Calculated properties

## ordered Sc0.5In0.5N (P3m1, no. 156), -3% biaxial strain in the (0001) plane
PBEsol results
a-axis length: 3.427 angstrom
unit-cell parameter c: 5.653 angstrom
volumetric mass density: 5.422 g/cm^3
mean nearest-neighbour distance: 2.090 angstrom
shortest Sc–neighbor distance in the first coordination shell: 2.074 angstrom
distance from scandium to the furthest atom in its first coordination sphere: 2.084 angstrom

## wurtzite boron phosphide, +2.4% biaxial strain in the (11-20) plane
PBEsol results
a-axis length: 3.233 angstrom
unit-cell parameter c: 5.401 angstrom
volumetric mass density: 2.879 g/cm^3
mean nearest-neighbour distance: 1.968 angstrom
shortest B–neighbor distance in the first coordination shell: 1.968 angstrom
distance from boron to the furthest atom in its first coordination sphere: 2.017 angstrom
measured: unstrained BP (cubic, F-43m): density = 2.97 g/cm³ (theoretical density)

## alpha-Ti (P63/mmc), at 9 GPa
PBEsol results
a-axis length: 2.836 angstrom
unit-cell parameter c: 4.490 angstrom
volumetric mass density: 5.083 g/cm^3
mean nearest-neighbour distance: 2.779 angstrom
shortest Ti–neighbor distance in the first coordination shell: 2.779 angstrom
distance from titanium to the furthest atom in its first coordination sphere: 2.836 angstrom
measured: Ti (P63/mmc) at ambient pressure: a = 2.951, c = 4.683 Å (polycrystal, X-ray diffraction), density = 4.5 g/cm³ (wire)

## lead titanate (P4mm, no. 99), +0.75% biaxial strain in the (001) plane
PBEsol results
a-axis length: 3.900 angstrom
unit-cell parameter c: 4.101 angstrom
volumetric mass density: 8.066 g/cm^3
mean nearest-neighbour distance: 2.006 angstrom
shortest Ti–neighbor distance in the first coordination shell: 1.779 angstrom
distance from titanium to the furthest atom in its first coordination sphere: 1.973 angstrom
measured: unstrained PbTiO3 (P4mm): density = 7.9 g/cm³ (single crystal); unstrained PbTiO3 (tetragonal perovskite type, P4mm): a = 3.896, c = 4.136 Å

## NaLi2Sb (Fm-3m)
PBEsol results
a-axis length: 6.774 angstrom
volumetric mass density: 3.389 g/cm^3
mean nearest-neighbour distance: 2.933 angstrom

## cubic antiperovskite Ca3NSb
PBEsol results
a-axis length: 4.801 angstrom
volumetric mass density: 3.842 g/cm^3
mean nearest-neighbour distance: 2.599 angstrom
measured: a = 4.854 Å (cubic antiperovskite)

## antifluorite lithium telluride
PBEsol results
a-axis length: 6.446 angstrom
volumetric mass density: 3.508 g/cm^3
mean nearest-neighbour distance: 2.791 angstrom
mean Te–neighbor distance (8 nearest neighbors): 2.791 angstrom
measured: a = 6.517 Å (antifluorite), density = 3.39 g/cm³ (fluorite, X-ray)

## CsCl-type AgLi
PBEsol results
a-axis length: 3.105 angstrom
volumetric mass density: 6.366 g/cm^3
mean nearest-neighbour distance: 2.689 angstrom
shortest Li–neighbor distance in the first coordination shell: 2.689 angstrom
distance from lithium to the furthest atom in its first coordination sphere: 2.689 angstrom
measured: a = 3.17 Å (β, CsCl type, 298 K), density = 5.99 g/cm³ (CsCl type)

## rock-salt KBr (Fm-3m)
PBEsol results
a-axis length: 6.556 angstrom
volumetric mass density: 2.806 g/cm^3
mean nearest-neighbour distance: 3.278 angstrom
mean Br–neighbor distance (6 nearest neighbors): 3.278 angstrom
measured: a = 6.599 Å (rock salt), density = 2.76 g/cm³ (single crystal, 300 K)

## ordered ZnSe0.5Te0.5 (P-4m2, no. 115), +3% uniaxial strain along [001]
PBEsol results
a-axis length: 4.103 angstrom
unit-cell parameter c: 6.017 angstrom
volumetric mass density: 5.530 g/cm^3
mean nearest-neighbour distance: 2.514 angstrom
shortest Se–neighbor distance in the first coordination shell: 2.482 angstrom
distance from selenium to the furthest atom in its first coordination sphere: 2.482 angstrom

## OsAl2 (I4/mmm)
PBEsol results
a-axis length: 3.156 angstrom
unit-cell parameter c: 8.288 angstrom
volumetric mass density: 9.825 g/cm^3
mean nearest-neighbour distance: 2.603 angstrom
shortest Os–neighbor distance in the first coordination shell: 2.603 angstrom
distance from osmium to the furthest atom in its first coordination sphere: 3.156 angstrom
measured: a = 3.162, c = 8.302 Å

## gallium arsenide, +1.5% biaxial strain in the (111) plane
PBEsol results
a-axis length: 5.733 angstrom
volumetric mass density: 5.101 g/cm^3
mean nearest-neighbour distance: 2.466 angstrom
shortest Ga–neighbor distance in the first coordination shell: 2.466 angstrom
distance from gallium to the furthest atom in its first coordination sphere: 2.488 angstrom
strain perpendicular to the (111) plane: -0.741 %
measured: GaAs (F-43m): a = 5.65 Å (unstrained); unstrained GaAs (cubic, F-43m): density = 5.35 g/cm³

## AlB2 (P6/mmm)
r2SCAN results
a-axis length: 2.995 angstrom
unit-cell parameter c: 3.263 angstrom
volumetric mass density: 3.184 g/cm^3
mean nearest-neighbour distance: 1.945 angstrom
measured: a = 3.005, c = 3.257 Å (C32), density = 3.17 g/cm³ (hexagonal, X-ray density)

## Co2LiGe (Fm-3m, no. 225)
r2SCAN results
a-axis length: 5.542 angstrom
volumetric mass density: 7.705 g/cm^3
mean nearest-neighbour distance: 2.400 angstrom
measured: a = 5.673 Å (diffraction)

## ordered Hf0.5Ti0.5C (P4/mmm, no. 123)
PBEsol results
a-axis length: 3.163 angstrom
unit-cell parameter c: 4.457 angstrom
volumetric mass density: 9.325 g/cm^3
mean nearest-neighbour distance: 2.228 angstrom

## δ′-NbN (P63/mmc), +1% biaxial strain in the (0001) plane
PBEsol results
a-axis length: 2.988 angstrom
unit-cell parameter c: 5.477 angstrom
volumetric mass density: 8.383 g/cm^3
mean nearest-neighbour distance: 2.203 angstrom
shortest Nb–neighbor distance in the first coordination shell: 2.203 angstrom
distance from niobium to the furthest atom in its first coordination sphere: 2.203 angstrom
measured: unstrained NbN (phase not stated): density = 8470 kg/m³; unstrained NbN (δ', anti-NiAs type, P63/mmc): a = 2.968, c = 5.549 Å (298 K)

## alpha-NiS (P63/mmc), at 10 GPa
PBEsol results
a-axis length: 3.345 angstrom
unit-cell parameter c: 4.978 angstrom
volumetric mass density: 6.249 g/cm^3
mean nearest-neighbour distance: 2.297 angstrom
shortest S–neighbor distance in the first coordination shell: 2.297 angstrom
distance from sulfur to the furthest atom in its first coordination sphere: 2.297 angstrom
measured: NiS (NiAs type, P63/mmc) at ambient pressure: density = 5.5 g/cm³; NiS (β, B8, P63/mmc) at ambient pressure: a = 3.42, c = 5.3 Å

## quartz (silica) (P3_121, no. 152), -2.4% biaxial strain in the (0001) plane
PBEsol results
a-axis length: 4.840 angstrom
unit-cell parameter c: 5.478 angstrom
volumetric mass density: 2.693 g/cm^3
mean nearest-neighbour distance: 1.620 angstrom
shortest Si–neighbor distance in the first coordination shell: 1.620 angstrom
distance from silicon to the furthest atom in its first coordination sphere: 1.625 angstrom
measured: unstrained SiO2 (quartz, P3221): a = 4.91, c = 5.41 Å (powder, natural mineral in iron ore, XRD Rietveld refinement); unstrained SiO2 (α-quartz, P3121): density = 2.6 g/cm³ (single crystal)

## ZrTi2N3 (I4/mmm)
PBEsol results
a-axis length: 3.078 angstrom
unit-cell parameter c: 13.01 angstrom
volumetric mass density: 6.172 g/cm^3
mean nearest-neighbour distance: 2.085 angstrom

## AlBN2 (P-4m2)
PBEsol results
a-axis length: 2.793 angstrom
unit-cell parameter c: 8.226 angstrom
volumetric mass density: 3.405 g/cm^3
mean nearest-neighbour distance: 1.711 angstrom

## Al2TaTi (Pmmm, no. 47)
PBEsol results
a-axis length: 2.813 angstrom
unit-cell parameter b: 4.063 angstrom
unit-cell parameter c: 5.610 angstrom
volumetric mass density: 7.323 g/cm^3
mean nearest-neighbour distance: 2.795 angstrom

## chalcopyrite zinc germanium arsenide (I-42d, no. 122)
PBEsol results
a-axis length: 5.661 angstrom
unit-cell parameter c: 11.20 angstrom
volumetric mass density: 5.327 g/cm^3
mean nearest-neighbour distance: 2.440 angstrom
measured: a = 5.671, c = 11.153 Å (experimental value quoted from earlier work), density = 5.26 g/cm³ (298 K, pycnometry)

## cadmium cyanamide (R-3m, no. 166), at 20 GPa
PBEsol results
a-axis length: 3.264 angstrom
unit-cell parameter c: 14.56 angstrom
volumetric mass density: 5.654 g/cm^3
mean nearest-neighbour distance: 1.474 angstrom
shortest N–neighbor distance in the first coordination shell: 1.220 angstrom
distance from nitrogen to the furthest atom in its first coordination sphere: 1.220 angstrom
measured: CdCN2 (R-3m) at ambient pressure: a = 3.532, c = 14.555 Å (diffraction)

## rock-salt TiN (Fm-3m), at 10 GPa
PBEsol results
a-axis length: 4.161 angstrom
volumetric mass density: 5.704 g/cm^3
mean nearest-neighbour distance: 2.081 angstrom
shortest N–neighbor distance in the first coordination shell: 2.081 angstrom
distance from nitrogen to the furthest atom in its first coordination sphere: 2.081 angstrom
relative volume change: -3.068 %
measured: TiN (Fm-3m) at ambient pressure: density = 5.43 g/cm³ (theoretical (fully dense) value); TiN (cubic, Fm-3m) at ambient pressure: a = 4.24 Å (298 K)